Calculated properties

Crystal, Space group, System, Method, Remark, Result, observed
Au2InSn, P4/mmm, -, PBEsol, -, volume per atom 20.7 Å3/atom, -
Ag1 Ga1 Se1 Te1, "P3m1, #156", on the lattice of AuGaSeTe, PBEsol, -, mean nearest-neighbor separation 2.484 Å; mean distance d_avg of the 4 nearest atoms from the Ag site 2.605 Å, -
rock salt ScN, -, -, LDA, without LO-TO splitting, highest Γ-point phonon frequency 320 cm-1, "ScN (Fm-3m): highest zone-centre phonon = 340.7 cm⁻¹ (film, spectroscopic ellipsometry)"
Ag1 Al2 Cu1, "P2/m, #10", -, PET-OMAD-S (machine-learned potential), -, "VRH shear modulus G 51.64 GPa; polycrystalline Young's modulus (Hill) 134.3 GPa; Poisson's ratio from the Hill-averaged bulk and shear moduli 0.301; longitudinal sound speed in the polycrystalline material 5.341 km/s; speed of sound (shear waves, polycrystal) 2.852 km/s; Debye temperature ΘD from the average sound velocity 386.9 K", -